the (0 0 1) rutile O₂Sn surface (8.0 Å film) was studied in PET-OMAD-S (machine-learned potential), where its surface formation energy equals 2.05 J m-2.
A (0 1 0) slab of AlInGa₄As₆ (aluminum indium gallium arsenide) (No. 8) (12.2 Å film) was studied in DFT (PBEsol), where its valence band maximum below the vacuum level equals 5.04 eV.
An In-for-Cd substitution (In_Cd) (site 1 of 5) in Cd₅S₃Se₂ (No. 160) (6.67% In) was studied in DFT (PBEsol) (remark: doubtful: the moment doesn't fit the electron count, so bands are partly filled on this k-mesh), where its calculated maximum gap around the Fermi energy equals 0.403 eV and its calculated ε(lowest unoccupied) − ε(highest occupied) equals 0.000 eV.
MnP-type CrP (No. 62) was studied in DFT (PBEsol), where its length of lattice vector a equals 5.288 angstrom, its length of lattice vector b equals 3.024 angstrom, its length of lattice vector c equals 5.898 angstrom, its ρ equals 5.843 g/cm³, its ⟨dNN⟩ equals 2.286 angstrom and its minimum nearest-neighbour distance equals 2.286 angstrom. In the lab, CrP (Pnma) shows a = 5.36, b = 3.11, c = 6.02 Å (on the paper's own axes) and a density of 5.46 g/cm³ (MnP type, powder, direct density measurement).
Within rev-vdW-DF2, WMoSe4 (Pmmn) is found to have a volume per atom of 20.6 Å3/atom.
A neutral B vacancy (V_B) in BP (No. 194) (48-atom cell, P-rich) was studied in DFT (LDA) (remark: doubtful: it includes the strain energy of another functional's geometry), where its E_form equals 4.32 eV.
The (110) surface of antifluorite Li2Se (Fm-3m) (17.0 Å film) was studied in DFT (r2SCAN), where its ⟨dNN⟩ equals 2.556 angstrom, its film thickness (nucleus to nucleus) equals 14.79 angstrom and its minimum nearest-neighbour distance equals 2.498 angstrom.
Within DFT (r2SCAN), the (111) surface of PdSe2 (Pa-3) (10.9 Å film) is found to have a work function Φ of 5.62 eV. As measured, PdSe2 (puckered pentagonal layered, Pbca) has a work function of 4.88 eV (film, 20 layers, Kelvin probe force microscopy).